{"formula": "manganese diboride", "sg": "P6/mmm", "case": "shear strain of +4.5% between the [11-20] and [0001] directions", "xc": "DFT-LDA", "remark": "not the ground state", "net magnetic moment μ [μB/atom]": 0.59, "expt.": "unstrained MnB2 (AlB2 type, P6/mmm): saturation moment per atom 0.0833 μB (bulk magnetic measurements)"}
{"formula": "B20 manganese monosilicide", "xc": "DFT (PBE)", "net magnetic moment μ [μB/atom]": 0.49, "expt.": "saturation moment per atom 0.2 μB (cubic B20, single crystal, SQUID magnetometry)"}
{"formula": "NaCrO2", "sg": "C2/m", "case": "+3% uniaxial strain along [001]", "xc": "PBEsol+U", "net magnetic moment μ [μB/atom]": 0.00}
{"formula": "K₂CuCl₄", "sg": "P4/mmm", "xc": "WC", "remark": "not the ground state", "net magnetic moment μ [μB/atom]": 0.14}